DFT results

Crystal	Symmetry	Method	Formation energy per atom [eV/atom]	measured
RuIrAs3S	P-1	DFT-r2SCAN	-0.54	-
Sr2CoSi2O7	C2/c	r2SCAN+U	-2.99	-
Sr3PBr3	Pm-3m	r2SCAN+rVV10	-2.08	-
NiBa8	I-4m2	DFT-r2SCAN	0.02	-
Li7V2O2Br9	Immm	r2SCAN+U+rVV10	-1.75	-
LaCO	C2/m	vdW-DF3-opt2	-2.04	formation enthalpy = -1339 kJ/mol for La2O2C2 (CO equilibrium pressure over La2O3 + C)
ZnBe3Fe2	P6_3/mmc	DFT-PBE	-0.11	-
BaSrSbCl	Pnma	r2SCAN+rVV10	-1.95	-
FeNiS4	P2_1/c	DFT-r2SCAN	-0.46	-
TlNaCl2	R-3m	r2SCAN+rVV10	-1.65	-
ferric chloride	C2/m	DFT-r2SCAN	-1.06	FeCl3 (R-3): formation enthalpy = -399.49 kJ/mol (298.15 K)
FeMnSb2	P-3m1	DFT-PBE	0.01	-
vanadium phosphorus trisulfide	C2/m	HSE06+D3	-0.89	-
PaThCsSe5	Amm2	r2SCAN+rVV10	-1.66	-
ordered Mg0.5Cd0.5Pd	P4/mmm	DFT-r2SCAN	-0.59	-
MnSr2O4	I4/mmm	DFT-r2SCAN	-2.77	-